Calculated properties

| compound | space group | method | cell volume per atom [Å³/atom] | measured |
|---|---|---|---|---|
| Co3Pd4Be5 | P4/mmm | DFT-r2SCAN | 10.8 | - |
| Ti2WO7 | P21 | r2SCAN+rVV10 | 12.4 | - |
| Li3MnAl3O7 | R-3m | r2SCAN+U | 8.6 | - |
| Sr2MoO5 | Pna21 | DFT-r2SCAN | 13.8 | - |
| RaAg2Au4 | C2/m | DFT-r2SCAN | 23.6 | - |
| Cu2MgO3 | Pmmn | r2SCAN+U | 9.9 | volume = 9.94 Å³/atom (diffraction) |
| RbN | P4/nmm | DFT-r2SCAN | 37.2 | - |
| GaAl3O6 | P-1 | r2SCAN+rVV10 | 9.5 | - |
| ScNiAs | F-43m | r2SCAN+rVV10 | 16.1 | - |
| V2Se9 | C2/c | r2SCAN+rVV10 | 24.6 | - |
| LiMoN2 | P63/mmc | DFT-r2SCAN | 9.5 | - |
| BaTi2Bi2 | I4/mmm | DFT-r2SCAN | 29.9 | - |